| crystal | symmetry | case | theory | remark | result | experiment |
|---|---|---|---|---|---|---|
| TcAlSi | P4/nmm | temperature: 300, grain: 20, mass of: Tc, mass: 55.0 | Boltzmann equation in r2SCAN, with Tc's mass set to 55 | - | r2SCAN Boltzmann-transport lattice thermal conductivity κ_lat at 300 K, averaged over x, y and z, with the mass of one element artificially changed 40.30 W m⁻¹ K⁻¹; lattice thermal conductivity along the most conductive direction at 300 K (BTE, r2SCAN, atomic mass of one element changed) 46.43 W m⁻¹ K⁻¹; smallest principal component of the lattice thermal conductivity tensor at 300 K from the Boltzmann transport equation with r²SCAN and a modified mass for one element 28.03 W m⁻¹ K⁻¹; ratio of maximum to minimum directional lattice thermal conductivity at 300 K from the Boltzmann transport equation with r2SCAN and an altered atomic mass for one element 1.66; r2SCAN BTE isotope-pure κph at T = 300 K, averaged over directions, with one element assigned a different mass 41.78 W m⁻¹ K⁻¹; mean fractional linewidth ⟨Γ/ω⟩ at T = 300 K from the phonon BTE (r2SCAN, one element assigned a different mass) 0.30 % | - |
| (311) HfPd6O8 surface | Fm-3m, No. 225 | - | r2SCAN | may be polar | surface formation energy 1.50 J m-2 | - |
| ZnMgGe2As4 | C2, No. 5 | - | r2SCAN+rVV10 | - | average volume per atom 23.3 A^3/atom | - |
| PdCoH2 | C2/m, No. 12 | - | r2SCAN | - | average volume per atom 8.3 A^3/atom | - |
| Be3CdTe4 | I-42m, No. 121 | - | r2SCAN | - | density 5.31 g/cc; energy relative to the most stable decomposition products 40 meV/atom; cohesive energy of the solid 3.14 eV/atom | - |
| PdGe2O6 | P42/mnm, No. 136 | - | HSE06 | - | total magnetic moment per atom 0.00 Bohr magnetons per atom | - |
| ZnHgGeTe4 | I-4, No. 82 | temperature: 300 | Boltzmann equation in r2SCAN+rVV10 | - | r2SCAN BTE lattice thermal conductivity at 300 K, averaged over x, y and z 1.98 W m⁻¹ K⁻¹; minimum over directions of the lattice thermal conductivity κl at 300 K from r2SCAN Boltzmann transport 0.96 W m⁻¹ K⁻¹; κL,max/κL,min at 300 K (r2SCAN, BTE) 2.59; average phonon broadening relative to mode frequency at 300 K from the BTE with the r2SCAN functional 1.69 %; relative coherence contribution to the lattice thermal conductivity at 300 K (BTE, r2SCAN) 2.99 % | - |
| Re3W6Ti | P4/nmm, No. 129 | - | r2SCAN | - | ratio of the two largest principal plasma energies (smaller/larger) 1; planar-surface αs 37 %; visible light transmission (VLT) at 10 nm film thickness 20 %; quasi-static Q_LSPR (−ε1/ε2) at 633 nm 0.00; R(633 nm) 50 %; reflectance difference between polarizations at 633 nm 1 points | - |
| Zn2CuCa2P3 | P63/mmc, No. 194 | - | r2SCAN | - | average volume per atom 18.7 A^3/atom | volume = 19.04 Å³/atom (diffraction) |
| ZnSb2 | C2/c, No. 15 | - | HSE06 | - | calculated direct band gap 0.35 eV | - |
| Al4CO4 | Cmc21, No. 36 | - | HSE06 | - | calculated direct band gap 5.31 eV | - |
| Zn3Ni5 | Cmmm, No. 65 | - | r2SCAN | - | average volume per atom 11.3 A^3/atom | - |
| Fe2CsAs2 | I4/mmm, No. 139 | - | r2SCAN | - | average volume per atom 24.3 A^3/atom | - |
| TiCuO3 | P-1, No. 2 | - | r2SCAN+U | - | highest Γ-point phonon frequency without LO–TO splitting 735 cm-1 | - |
| Sc7Se8 | Fm-3m | - | r2SCAN | - | shear modulus 50 GPa; elastic modulus (E) 124 GPa | - |
| Ga2ZnGeAs4 | I-42m, No. 121 | - | HSE06 | - | calculated bandgap energy 1.27 eV | - |
| In2Be2Si2O7 | Pc, No. 7 | - | r2SCAN with independent particles and HSE06's gap, at 589 nm | - | Δn at 589 nm (for hν < direct Eg) 0.344; refractive index at 589 nm (for photon energies below the direct gap) 2.06 | - |
| Ga2CuAsSe2 | I-4m2, No. 119 | - | r2SCAN | - | total magnetic moment per atom 0.00 Bohr magnetons per atom | - |
| Li2GeSe3 | Cc, No. 9 | - | r2SCAN+rVV10 | - | average volume per atom 23.3 A^3/atom | - |
| VTl2O3 | P21/m, No. 11 | temperature: 300 | Boltzmann equation in the hybrid HSE06 | - | average phonon linewidth-to-frequency ratio at 300 K from the Boltzmann transport equation with HSE06 7.54 %; HSE06 BTE fraction of phonon thermal conductivity arising from intermode tunneling at 300 K 29.73 % | - |
| Mo8BS16Br3 | R32 | - | r2SCAN+rVV10 | - | formation energy -0.92 eV/atom | - |
| MnCs3H5 | I4/mcm, No. 140 | - | HSE06 with independent particles | - | HSE06 Abbe number 19.0; HSE06 high-frequency dielectric constant in the independent-particle approximation 2.96; absorption coefficient α at λ = 193 nm from the HSE06 band structure 49.73 per μm | - |
| (312) Co2B surface | I4/mcm, No. 140 | - | r2SCAN | - | surface formation energy 2.78 J m-2 | - |
| (510) GaIn4N5 surface | Cmc21, No. 36 | - | r2SCAN+rVV10 | - | surface formation energy 1.70 J m-2 | - |
| TaAlO4 | I41md, No. 109 | temperature: 300, grain: 20 | HSE06 | - | highest principal lattice thermal conductivity at 300 K from the Peierls–Boltzmann equation with the HSE06 hybrid functional 11.08 W m⁻¹ K⁻¹; average lattice thermal conductivity without isotope scattering at 300 K from the Boltzmann transport equation using HSE06 10.85 W m⁻¹ K⁻¹; fraction of the scattering of heat-carrying phonons arising from four-phonon (4ph) processes in an HSE06 Boltzmann transport calculation at 300 K 4.6 %; Λ50 at 300 K (phonon BTE, HSE06) 40.6 nm; lattice thermal conductivity along the a axis at 300 K from the Boltzmann transport equation with HSE06 11.08 W m⁻¹ K⁻¹; HSE06-BTE κl ∥ b at 300 K 11.08 W m⁻¹ K⁻¹ | TaAlO4 (C2/m): thermal conductivity = 3.9 W/(m K) (polycrystal, 94.5% dense, 298 K, laser flash with DSC heat capacity) |
| AuAgICl | Cc, No. 9 | - | HSEsol | - | total magnetic moment per atom 0.00 Bohr magnetons per atom | - |
| Cu2ZnSiSe4 | I-42m | carriers: electrons | a model fitted to full electron-phonon transport (PBEsol, on bands fitted to HSE06's, with spin-orbit coupling) | - | optimized power factor S²σ for electron doping (directional mean, model calibrated on full matrix elements) 12 μW/(cm K²) | - |
| Al9Co3Pr2 | Cmcm, No. 63 | - | r2SCAN | - | electron velocity at the Fermi level 2.94 10⁵ m/s | - |
| (100) AgP2 surface | P21/c, No. 14 | - | r2SCAN | - | surface formation energy 0.38 J m-2 | - |
| (010) ZnCdP4 surface | C2, No. 5 | - | r2SCAN | - | surface formation energy 0.64 J m-2 | - |
| ZrHfCaN3 | C2/m, No. 12 | - | PBEsol | - | incompressibility 212 GPa | - |
| Nb12CdSb3 | Fm-3 | - | revTPSS | - | total magnetic moment per atom 0.00 Bohr magnetons per atom | - |